At the LDA level, an atomically thin sheet of PbO (P4/nmm) (3 layers) shows an electron affinity of 3.15 eV. At the rSCAN level, Ga substituting for Ge in ordered Ge0.5SiSn0.5C (I-4m2) (1 in 5) (remark: doubtful: it includes the strain energy of another functional's geometry) shows a substitutional energy of 0.36 eV. At the HSE06 level, a neutral missing O atom (site 6 of 8) in VTi2HfO8 (Pm) (24-atom cell) (remark: doubtful) shows a calculated largest energy gap near the Fermi level of 1.941 eV, a calculated gap between the highest occupied and lowest unoccupied levels of 1.941 eV, a net spin magnetic moment per cell of 2 μB and a maximum spin magnetic moment on a single atom of 0.987 μB. Measurements on LaC2 (I4/mmm) find a = 3.92, c = 6.55 Å (C11, CaC2 type) and a density of 5290 kg/m³, or 5.29 g/cm³ (CaC2 type). According to PBEsol, tetragonal LaC2 (I4/mmm) has a unit-cell edge length a of 3.889 angstrom, a c-axis length of 6.529 angstrom, a D_calc of 5.480 g/cm^3, an avg. NN distance r_NN of 1.736 angstrom and a shortest interatomic distance of 1.296 angstrom. At the HSE06@PBE level, an atomically thin sheet of ordered BiSbS1.5TeSe0.5 (Cm) (1 layer) shows a calculated band gap of 1.27 eV. According to LDA, an atomically thin sheet of PtSnSe4 (C2/m) (2 layers) has an electron affinity of 5.11 eV. According to MACE-MPA-0+D3(BJ) (machine-learned potential), an atomically thin sheet of ordered InTe0.5Se0.5 (R3m) (3 layers) has a cleavage energy of 0.31 J m-2. When BiI3 (R-3) is measured, the static permittivity is 8.6 (along c). According to PBE+D3(BJ), rhombohedral BiI3 has a static dielectric constant of 13.3. At the PW91 level, a neutral missing Sc atom in ScCsCl3 (P63/mmc) (30-atom cell, from the pure elements) (remark: doubtful: it includes the strain energy of another functional's geometry) shows a formation enthalpy of -0.61 eV. At the PET-OMat-S+D3(BJ) (machine-learned potential) level, WMoTe4 (C2/m) shows a formation enthalpy of -0.18 eV/atom. At the PBEsol level, a neutral Si vacancy (next to 4 Ge) in Ge3Si (P-1) (32-atom cell) shows a calculated gap between the highest occupied and lowest unoccupied levels of 0.000 eV. According to PBE, Cd substituting for Al in rhombohedral AlBiO3 (R3c) (1 in 8) has a net spin magnetic moment per cell of 1 μB and a maximum spin magnetic moment on a single atom of 0.204 μB.